LDA gives ZrWO5 (space group I4mm) a volumetric mass density of 4.377 g/cm^3, a mean distance to the closest neighbouring atom of 1.864 Å, a lattice parameter along the a axis of 5.272 Å, a cell length c of 9.694 Å and an avg. NN distance at the Zr site (5 neighbors) of 2.010 Å.
r²SCAN+D3(BJ) predicts that 2H-GaSb has a V/N of 28.4 Å³ per atom.
HSE06@PBE gives Cd2SeTe (space group P-4m2, no. 115) (-0.8% (001) biaxial strain) a calculated band gap of 1.20 eV.
PBE predicts that Cs2CdPbBr6 (space group Fm-3m, no. 225) (-2% (001) biaxial strain) has an effective mass of electrons of 0.26 m_0.
LDA predicts that Al2PAs (space group R3m, no. 160) has a calculated direct gap E_g,dir of 2.082 eV.
PBE gives beta-CuPd a calculated band gap of 0.00 eV. Experiment gives CuPd (Pm-3m) a band gap of 0 eV (metallic, no gap).
SCAN predicts that SiGa (space group P6_3mc, no. 186) has a density of states within about 0.2 eV of the Fermi energy of 0.381 states/eV per atom and an average Fermi velocity of 9.099 10⁵ m/s.
SevenNet-0 (machine-learned potential) gives simple cubic Se (at p = 4.5 GPa) a bulk elastic modulus of 104 GPa. Experimentally, Se (phase not stated) at ambient pressure has a bulk modulus of 9.1 GPa (298 K, isothermal).
PBE predicts that FePd9 (space group P-6m2, no. 187) (in the unit cell of FeCo9) has a net magnetic moment μ of 0.28 μB per atom.
r2SCAN predicts that a nanosheet of SnGeO2 (uniaxial strain ε_xx = -1.2%, x ∥ shortest lattice vector) has an ionisation energy of 5.76 eV.
revPBE gives V3PdCu3Zn (space group P4mm, no. 99) a formation energy of -0.04 eV per atom.
PBE+D3(BJ) gives Ca2Cu (space group Pnma, no. 62) (uniaxial strain ∥ [100]: +3.6%) a density of states within about 0.4 eV of the Fermi energy of 0.790 states/eV per atom, a strain energy of 3.397 meV per atom and a uniaxial stress (+ tensile, − compressive) of 0.870 GPa.